When Sc₂InAlN₄ (scandium indium aluminum nitride) (R3̄m) (R-3m order with 40% unlike pairs) is calculated with DFT (PBE), the V/N is 11 Å³ per atom.
When SiGe (P3m1) (-1% uniaxial strain along [1-100]) is calculated with PET-OMat-S+D3(BJ) (machine-learned potential), the E_strained − E_unstrained is 0.859 meV atom⁻¹ and the axial stress under uniaxial loading (tensile positive) is -1.330 GPa.
When CdHgSe₂ (cadmium mercury selenide) (P4̄m2) (at 4 GPa) is calculated with DFT-LDA, the V/N is 26 Å³ per atom.
We ran r2SCAN meta-GGA on TiHf₂NbC₄ (titanium hafnium niobium carbide) (C2/m) (+0.8% biaxial strain in the (100) plane) and found that its calculated VBM–CBM gap is 0.0 eV.
When ZnTe (zinc telluride) (Cmcm) (on the lattice of MnTe) is calculated with WC (remark: doubtful), the density of states within about 0.4 eV of the Fermi energy is 0.249 states/eV per atom.
We ran DFT-LDA on Sn₃SiGe₂ (Imm2) (+2% biaxial strain in the (001) plane, other dimensions held) (remark: doubtful) and found that its density of states within about 0.2 eV of the Fermi energy is 0.069 states/eV per atom.
We ran DFT (PBEsol) on KZnAs (potassium zinc arsenide) (F4̄3m) and found that its V/N is 25 Å³ per atom. Experimentally, KZnAs (P63/mmc) has a volume of 26.43 Å³/atom (diffraction).
We ran DFT (PBE) on macedonite (lead titanium oxide) (+1.6% biaxial strain in the (001) plane) (remark: doubtful: it relaxed to a cell whose proportions differ from the given one's by over 8%) and found that its minimum optical phonon frequency ω_min at the Γ point (imaginary modes negative) is 96.17 1/cm.